Relaxed structures from a DFT study of interstitial N in InP (F-43m); neutral

They can include metastable forms, forms that only their symmetry keeps from distorting, and reference structures, such as a clean host or a free molecule. Many lattices were held, and may come from another functional.

A supercell with the defect (32 In, 1 N and 32 P atoms, net moment 1 μB), relaxed in r2SCAN:
65
Lattice="0 11.8937 0 -11.8937 0 0 0 0 11.8937" pbc="T T T"
In -0.117 0.11 0.18
In -8.808 8.8 0.183
P -4.489 1.481 1.442
P -7.434 4.426 1.442
P -1.49 4.48 1.441
P -4.435 7.426 1.441
P -10.404 1.537 1.565
P -10.413 7.369 1.565
P -7.377 10.404 1.566
P -1.545 10.396 1.564
In -5.947 2.968 2.949
In -2.977 5.938 2.948
In -3.032 0.015 2.979
In -0.023 3.026 2.978
In -8.899 5.882 2.98
In -5.888 8.892 2.98
In -0.007 8.908 2.998
In -8.916 11.892 2.998
P -1.529 1.522 4.423
P -4.462 4.454 4.441
P -7.393 7.386 4.424
P -7.42 1.495 4.46
P -10.408 4.454 4.461
P -1.504 7.412 4.459
P -10.409 10.4 4.468
P -4.46 10.401 4.461
In -5.918 0.008 5.923
In -0.038 0.029 5.886
In -8.908 2.997 5.924
In -0.015 5.91 5.922
In -8.886 8.878 5.887
In -3.005 8.899 5.924
In -2.991 2.983 5.955
In -5.932 5.924 5.956
P -10.458 1.547 7.344
P -10.36 7.36 7.343
P -7.368 10.352 7.344
P -1.554 10.449 7.344
P -4.466 1.489 7.442
P -7.426 4.448 7.443
P -1.497 4.459 7.441
P -4.457 7.419 7.443
In -11.862 8.946 8.636
In -8.954 11.855 8.636
In -5.989 2.926 8.94
In -0.005 2.977 8.922
In -8.92 5.931 8.922
In -2.934 5.981 8.939
In -5.94 8.911 8.922
In -2.984 11.889 8.922
N -10.404 10.396 9.326
P -7.54 1.375 10.342
P -1.383 7.532 10.342
P -1.493 1.484 10.403
P -10.409 4.454 10.406
P -4.462 4.455 10.374
P -7.433 7.425 10.404
P -4.462 10.401 10.406
P -10.407 10.403 10.942
In -8.938 2.926 11.867
In -2.989 2.979 11.873
In -5.938 5.929 11.873
In -11.88 5.982 11.866
In -2.935 8.93 11.866
In -5.99 11.872 11.867

A supercell with the defect (108 In, 1 N and 108 P atoms, net moment 1 μB), relaxed in r2SCAN:
217
Lattice="0 17.8406 0 -17.8406 0 0 0 0 17.8406" pbc="T T T"
In -5.947 0.004 0.003
In -2.979 2.979 0.002
In -0.004 5.947 0.003
In -14.863 8.921 0.003
In -11.888 11.888 0.002
In -8.921 14.863 0.003
In -0.117 0.117 0.205
In -14.75 14.75 0.205
P -10.434 1.473 1.463
P -4.465 1.492 1.493
P -13.394 4.433 1.463
P -7.444 4.46 1.472
P -1.492 4.465 1.493
P -16.354 7.434 1.484
P -10.407 7.423 1.472
P -4.46 7.444 1.472
P -13.375 10.403 1.493
P -7.423 10.407 1.472
P -1.473 10.434 1.463
P -10.403 13.375 1.493
P -4.433 13.394 1.463
P -7.434 16.354 1.484
P -16.356 1.55 1.593
P -16.352 13.317 1.593
P -13.317 16.352 1.593
P -1.55 16.356 1.593
In -14.864 0.003 3.016
In -8.932 0.001 2.958
In -3.028 0.016 3.04
In -11.899 2.968 2.963
In -5.957 2.984 2.965
In -0.016 3.028 3.04
In -14.866 5.936 2.958
In -8.921 5.946 2.966
In -2.984 5.957 2.965
In -11.883 8.91 2.965
In -5.946 8.921 2.966
In -0.001 8.932 2.958
In -14.851 11.839 3.04
In -8.91 11.883 2.965
In -2.968 11.899 2.963
In -11.839 14.851 3.04
In -5.935 14.866 2.958
In -0.003 14.865 3.016
P -7.446 1.493 4.444
P -10.409 4.458 4.447
P -13.374 7.421 4.444
P -1.493 7.446 4.444
P -4.458 10.409 4.447
P -7.421 13.374 4.444
P -13.37 1.497 4.481
P -1.504 1.504 4.488
P -16.346 4.496 4.495
P -4.47 4.47 4.453
P -7.434 7.434 4.452
P -16.362 10.371 4.495
P -10.397 10.397 4.453
P -13.364 13.364 4.488
P -1.497 13.37 4.481
P -4.496 16.346 4.495
P -16.354 16.354 4.49
P -10.371 16.362 4.495
In -8.922 2.98 5.938
In -11.888 5.945 5.938
In -5.952 5.952 5.946
In -8.915 8.915 5.946
In -2.98 8.922 5.938
In -5.945 11.888 5.938
In -11.883 0.005 5.959
In -5.977 0.011 5.951
In -0.009 0.009 5.959
In -14.863 2.985 5.959
In -2.994 2.994 5.959
In -0.011 5.977 5.951
In -14.856 8.89 5.951
In -11.874 11.874 5.959
In -0.005 11.883 5.959
In -14.858 14.858 5.959
In -8.89 14.856 5.951
In -2.985 14.863 5.959
P -16.354 1.495 7.436
P -10.397 1.495 7.437
P -4.486 1.5 7.429
P -13.372 4.471 7.437
P -7.438 4.464 7.431
P -1.5 4.486 7.429
P -16.354 7.434 7.439
P -10.403 7.429 7.431
P -4.464 7.438 7.431
P -13.367 10.381 7.429
P -7.429 10.403 7.431
P -1.495 10.397 7.437
P -16.354 13.373 7.436
P -10.381 13.367 7.429
P -4.471 13.372 7.437
P -13.373 16.354 7.436
P -7.434 16.354 7.439
P -1.495 16.354 7.436
In -14.864 0.003 8.917
In -8.906 0.008 8.916
In -2.996 0.007 8.9
In -11.885 2.982 8.917
In -5.959 2.983 8.929
In -0.007 2.996 8.9
In -8.92 5.947 8.923
In -14.859 5.961 8.916
In -2.983 5.959 8.929
In -11.884 8.908 8.929
In -5.947 8.92 8.923
In -0.008 8.906 8.916
In -14.86 11.872 8.9
In -8.908 11.884 8.929
In -2.982 11.885 8.917
In -11.872 14.86 8.9
In -5.961 14.859 8.916
In -0.003 14.864 8.917
P -13.373 1.494 10.396
P -7.44 1.495 10.419
P -1.513 1.513 10.364
P -16.365 4.489 10.382
P -10.405 4.462 10.413
P -4.47 4.47 10.411
P -13.372 7.427 10.419
P -7.434 7.434 10.409
P -1.495 7.44 10.419
P -16.343 10.378 10.382
P -10.398 10.398 10.411
P -4.462 10.405 10.413
P -13.354 13.354 10.364
P -7.427 13.372 10.419
P -1.494 13.373 10.396
P -10.378 16.343 10.382
P -16.354 16.354 10.399
P -4.489 16.365 10.382
In -11.85 0.005 11.845
In -0.027 0.027 11.836
In -14.862 3.018 11.845
In -0.005 11.85 11.845
In -14.84 14.84 11.836
In -3.018 14.862 11.845
In -5.951 0.005 11.898
In -8.928 2.978 11.908
In -2.98 2.98 11.889
In -11.889 5.939 11.908
In -5.952 5.952 11.903
In -0.005 5.951 11.898
In -14.862 8.916 11.898
In -8.915 8.915 11.903
In -2.978 8.928 11.908
In -11.887 11.887 11.889
In -5.939 11.889 11.908
In -8.916 14.862 11.898
P -16.398 1.559 13.284
P -16.31 13.309 13.284
P -13.309 16.31 13.284
P -1.559 16.398 13.284
P -10.417 1.483 13.387
P -4.461 1.493 13.382
P -13.384 4.451 13.387
P -7.436 4.462 13.387
P -1.493 4.461 13.382
P -16.354 7.434 13.384
P -10.405 7.431 13.387
P -4.462 7.436 13.387
P -13.375 10.406 13.382
P -7.431 10.405 13.387
P -1.483 10.416 13.387
P -10.406 13.375 13.382
P -4.451 13.384 13.387
P -7.434 16.354 13.384
In -17.806 14.902 14.584
In -14.902 17.806 14.584
In -2.979 0.003 14.872
In -11.96 2.907 14.887
In -5.95 2.974 14.87
In -0.003 2.979 14.872
In -14.87 5.943 14.869
In -8.936 5.931 14.875
In -2.974 5.95 14.87
In -17.838 8.925 14.869
In -11.893 8.917 14.87
In -5.931 8.936 14.875
In -14.865 11.888 14.872
In -8.917 11.893 14.87
In -2.907 11.96 14.887
In -11.888 14.865 14.872
In -5.943 14.87 14.869
In -8.925 17.838 14.869
N -16.354 16.354 15.287
P -13.5 1.367 16.307
P -10.443 4.424 16.338
P -7.434 7.434 16.343
P -4.424 10.443 16.338
P -1.367 13.5 16.307
P -7.437 1.485 16.354
P -1.488 1.488 16.36
P -16.357 4.457 16.358
P -4.464 4.464 16.355
P -13.382 7.431 16.354
P -1.485 7.437 16.354
P -16.351 10.41 16.358
P -10.404 10.404 16.355
P -13.379 13.379 16.36
P -7.431 13.382 16.354
P -10.41 16.351 16.358
P -4.457 16.357 16.358
P -16.354 16.354 16.905
In -14.894 2.931 17.828
In -8.937 2.966 17.834
In -11.901 5.93 17.834
In -5.952 5.952 17.835
In -8.915 8.915 17.835
In -2.966 8.937 17.834
In -17.814 11.937 17.828
In -5.93 11.901 17.834
In -2.931 14.894 17.828
In -11.937 17.814 17.828

A supercell with the defect (32 In, 1 N and 32 P atoms, net moment 1 μB), relaxed in HSE06 with r2SCAN's correction to the forces for the k-mesh:
65
Lattice="0 11.8446 0 -11.8446 0 0 0 0 11.8446" pbc="T T T"
In -0.12 0.119 0.197
In -8.765 8.763 0.197
P -4.468 1.482 1.447
P -7.401 4.415 1.447
P -1.481 4.47 1.447
P -4.414 7.403 1.447
P -10.359 1.541 1.566
P -10.367 7.344 1.566
P -7.343 10.369 1.566
P -1.539 10.361 1.566
In -5.922 2.961 2.95
In -2.963 5.921 2.95
In -8.879 0.004 2.993
In -3.021 0.02 2.979
In -0.022 3.019 2.979
In -8.864 5.863 2.979
In -5.865 8.862 2.979
In -0.006 8.877 2.993
P -1.52 1.521 4.415
P -4.441 4.443 4.432
P -7.362 7.364 4.415
P -7.388 1.495 4.451
P -10.363 4.443 4.454
P -1.494 7.39 4.451
P -10.363 10.365 4.454
P -4.441 10.365 4.454
In -5.894 0.013 5.911
In -0.036 0.034 5.871
In -8.87 2.989 5.911
In -2.977 2.975 5.94
In -5.908 5.906 5.94
In -0.015 5.893 5.911
In -8.85 8.848 5.871
In -2.991 8.869 5.911
P -10.41 1.544 7.323
P -10.316 7.341 7.323
P -7.339 10.318 7.323
P -1.543 10.412 7.323
P -4.446 1.49 7.42
P -7.393 4.438 7.42
P -1.488 4.447 7.42
P -4.436 7.395 7.42
In -11.808 8.92 8.617
In -8.922 11.807 8.617
In -2.969 0.002 8.893
In -5.963 2.921 8.913
In -0.003 2.967 8.893
In -8.882 5.914 8.893
In -2.922 5.961 8.913
In -5.916 8.88 8.893
N -10.364 10.364 9.317
P -7.505 1.379 10.308
P -4.441 4.443 10.342
P -1.377 7.507 10.308
P -1.485 1.486 10.372
P -10.363 4.443 10.368
P -7.397 7.399 10.372
P -4.441 10.365 10.368
P -10.363 10.365 10.929
In -8.9 2.922 11.827
In -2.975 2.973 11.838
In -5.91 5.909 11.838
In -11.83 5.96 11.827
In -2.924 8.898 11.827
In -5.961 11.828 11.827

A supercell with the defect (32 In, 1 N and 32 P atoms, net moment 1 μB), relaxed in PBEsol with r2SCAN's correction to the forces for the k-mesh:
65
Lattice="0 11.8636 0 -11.8636 0 0 0 0 11.8636" pbc="T T T"
In -0.11 0.117 0.195
In -8.781 8.787 0.19
P -4.48 1.482 1.443
P -7.415 4.417 1.444
P -1.485 4.472 1.45
P -4.424 7.413 1.451
P -10.374 1.542 1.582
P -10.389 7.362 1.559
P -7.355 10.385 1.58
P -1.536 10.371 1.56
In -8.892 0.003 3.01
In -3.023 0.021 2.973
In -5.932 2.966 2.952
In -0.022 3.028 2.99
In -8.876 5.875 2.973
In -2.969 5.928 2.953
In -5.871 8.876 2.99
In -0.004 8.892 2.999
P -1.524 1.522 4.42
P -4.448 4.449 4.439
P -7.374 7.373 4.42
P -7.397 1.5 4.461
P -10.377 4.458 4.46
P -1.496 7.4 4.455
P -10.38 10.378 4.469
P -4.441 10.384 4.46
In -5.897 0.016 5.921
In -0.041 0.03 5.882
In -8.88 3 5.92
In -2.983 2.978 5.949
In -0.017 5.902 5.922
In -8.866 8.855 5.885
In -2.996 8.879 5.92
In -5.918 5.914 5.95
P -10.435 1.556 7.327
P -10.334 7.347 7.341
P -7.342 10.327 7.33
P -1.55 10.426 7.338
P -4.451 1.495 7.435
P -7.402 4.445 7.435
P -1.492 4.453 7.432
P -4.443 7.405 7.432
In -11.838 8.924 8.639
In -8.927 11.837 8.609
In -2.978 -0.001 8.91
In -5.968 2.928 8.935
In -0.007 2.973 8.912
In -8.897 5.916 8.912
In -2.924 5.973 8.928
In -5.924 8.89 8.912
N -10.391 10.38 9.308
P -7.518 1.38 10.318
P -1.38 7.518 10.332
P -1.487 1.483 10.387
P -10.381 4.445 10.39
P -4.443 4.454 10.36
P -7.412 7.409 10.387
P -4.452 10.382 10.389
P -10.251 10.512 10.921
In -8.918 2.913 11.847
In -11.853 5.963 11.847
In -2.935 8.908 11.847
In -5.984 11.844 11.846
In -2.979 2.973 11.855
In -5.924 5.918 11.857
